According to r2SCAN+SOC, ordered Na0.5Li0.5HgI3 in #8 has a computed energy band gap of 1.60 eV.
According to DD-RSH-CAM+SOC, barium oxide in #136 has a computed energy band gap of 4.36 eV. Experimentally, BaO (cubic, Fm-3m) has a band gap of 3.8 eV (300 K).
At the DFT-PBEsol level, Cu4AuEr in #216 shows a computed energy band gap of 0.00 eV.
At the DFT-HSE06 level, Al3Ga2In2P7 in #160 shows a computed energy band gap of 1.79 eV.
According to vdW-DF3-opt1, In2NP in #156 (-0.75% biaxial strain in the (0001) plane) has a computed energy band gap of 0.00 eV.
At the r2SCAN-L level, ordered Mg0.5Hg0.5S in #122 shows a computed energy band gap of 1.50 eV.
At the DFT-HSE06 level, lithium niobite in #194 shows a computed energy band gap of 2.41 eV.
At the MN12-SX level, B2PAs in Pmc21 (+2.4% biaxial strain in the (001) plane) shows a computed energy band gap of 1.31 eV.
According to revTPSS, ZnCu3 in #25 has a computed energy band gap of 0.00 eV.
According to DFT-HSE06, IrW7 in #200 has a computed energy band gap of 0.00 eV.
At the DFT-HSE06 level, SrAuZn3 in I4mm shows a computed energy band gap of 0.00 eV.
According to DFT-HSE06, Zn6GeO8 in #225 has a computed energy band gap of 3.18 eV.
At the r2SCAN+SOC level, CuAsS in #164 (-0.8% biaxial strain in the (10-10) plane) shows a computed energy band gap of 0.00 eV.
According to HISS, InV2 in #139 (+1.5% uniaxial strain along [001]) has a computed energy band gap of 0.00 eV.
According to rVV10, SnHfS3Te in #156 (on the lattice of TiSnS3Te) has a computed energy band gap of 0.00 eV.
According to DFT-HSE06, Ga2BP3 in #44 has a computed energy band gap of 1.52 eV.
According to revPBE0, PdK2S2 in #36 has a computed energy band gap of 3.04 eV.
According to DFT-PBEsol, NiMo2 in #140 (on the lattice of Ta2Ni) has a computed energy band gap of 0.00 eV.
According to DFT-HSE06, LiScBaSSe2 in #63 (+2% biaxial strain in the (100) plane, other dimensions held) has a computed energy band gap of 2.18 eV.
According to DFT-HSE06, Y2Si3 in #43 has a computed energy band gap of 0.00 eV.
According to DFT-HSE06, potassium azide in #166 (+2.25% shear strain between [1-100] and [11-20]) has a computed energy band gap of 5.44 eV.
At the HSEsol level, MnPSe4 in P-1 shows a computed energy band gap of 0.00 eV.
At the DFT-HSE06 level, ZnCuAuPd in #47 shows a computed energy band gap of 0.00 eV.
At the PBEsol+SOC level, CoW2Ta2 in #139 (remark: not the ground state) shows a computed energy band gap of 0.00 eV.
At the DFT-HSE06 level, GeSeH2 in Cm (on the lattice of GeSH2) shows a computed energy band gap of 2.35 eV.
At the OFR2 level, Pb2Zr in #11 shows a computed energy band gap of 0.00 eV.
According to LAK, lutetium oxysulfide in #164 has a computed energy band gap of 3.82 eV. Experimentally, it has a band gap of 4.48 eV (powder, diffuse reflectance).
At the DFT-r2SCAN level, rock-salt rubidium chloride in #225 shows a computed energy band gap of 5.56 eV. When it is measured, the band gap is 8.2 eV (NaCl type).
At the DFT (LDA) level, ordered ZnYCuAs1.5P0.5 in #8 (+2% biaxial strain in the (001) plane) shows a computed energy band gap of 0.00 eV.
According to DFT-HSE06, 2H-silicon (-2% biaxial strain in the (11-20) plane) has a computed energy band gap of 0.45 eV. As measured, unstrained Si (4-layer polytype, P63/mmc) has a band gap of 1.2 eV (optical transmission).
According to DFT-HSE06, ordered CaTiSn0.5Si0.5O5 in #5 has a computed energy band gap of 4.35 eV.
At the HSE12 level, Cu2As in #225 (on the lattice of Rh2As) shows a computed energy band gap of 0.00 eV.